{"formula": "GdKTe2", "sg": "No. 166", "xc": "DFT (r2SCAN)", "largest atomic magnetic moment [Bohr magnetons]": 7.03, "saturation magnetisation μ_0M_s [T]": 0.00, "E(lowest non-FM order) − E(FM) [meV per magnetic atom]": -1}
{"formula": "BaFe5O7", "sg": "No. 1", "xc": "r²SCAN+U", "formation energy from the elements [eV atom⁻¹]": -1.76}
{"formula": "Ga2S2Se", "sg": "No. 9", "xc": "HSEsol", "calculated electronic band gap [eV]": 2.73}
{"formula": "FeO5S", "sg": "No. 15", "xc": "DFT (r2SCAN)", "formation energy from the elements [eV atom⁻¹]": -1.33}
{"formula": "hexagonal Eu2O3", "xc": "DFT (PBEsol)", "f-electron excitation energy to the unoccupied bands in the Hubbard-I approximation [eV]": 7.6}
{"formula": "IrLi3O6Sc", "sg": "No. 5", "xc": "DFT (r2SCAN)", "mass per unit volume [g/cc]": 5.17, "decomposition energy (negative if stable) [meV/atom]": 54, "crystal binding energy relative to isolated atoms [eV atom⁻¹]": 5.03}
{"formula": "LuS3Tb", "sg": "No. 63", "xc": "DFT (r2SCAN)", "mass per unit volume [g/cc]": 6.46, "decomposition energy (negative if stable) [meV/atom]": 2}
{"formula": "CaBeF4", "sg": "I41/a", "xc": "G0W0 with the Bethe-Salpeter equation (from r²SCAN)", "calculated Eg^opt (G0W0+BSE) [eV]": 11.88, "G0W0-BSE energy of the first direct exciton [eV]": 11.88, "calculated Eb of the optical-gap exciton [eV]": 1.19}
{"formula": "LiNaS", "sg": "No. 198", "xc": "r²SCANh", "calculated smallest direct band-gap energy Eg,dir [eV]": 4.07, "mass per unit volume [g/cc]": 1.68, "decomposition energy (negative if stable) [meV/atom]": 66}
{"formula": "Li2O2Pd", "sg": "No. 71", "xc": "DFT (r2SCAN)", "formation energy from the elements [eV atom⁻¹]": -1.50}
{"formula": "HgLiRh", "sg": "No. 107", "xc": "DFT (r2SCAN)", "mass per unit volume [g/cc]": 11.17, "decomposition energy (negative if stable) [meV/atom]": 162, "crystal binding energy relative to isolated atoms [eV atom⁻¹]": 2.58, "total density of states (TDOS) at EF [per eV per atom]": 0.41}
{"formula": "B2Hf4O", "sg": "No. 164", "xc": "DFT (r2SCAN)", "bulk elastic modulus [GPa]": 183}
{"formula": "CSZr2 MAX phase", "expt.": "density 6.2 g/cm³", "xc": "DFT (PBE)", "mass per unit volume [g/cc]": 6.07, "decomposition energy (negative if stable) [meV/atom]": -127, "crystal binding energy relative to isolated atoms [eV atom⁻¹]": 7.22, "total density of states (TDOS) at EF [per eV per atom]": 0.18}
{"formula": "Ba2F6Zn", "sg": "No. 139", "xc": "hybrid DFT (HSE06)", "formation energy from the elements [eV atom⁻¹]": -3.51}
{"formula": "CrH2ORb", "sg": "No. 40", "xc": "DFT (r2SCAN)", "mean atomic volume [Å³ per atom]": 15.1}
{"formula": "metamunirite (NaO3V)", "expt.": "volume 13.85 Å³/atom (diffraction)", "xc": "DFT (r2SCAN)", "mean atomic volume [Å³ per atom]": 13.7}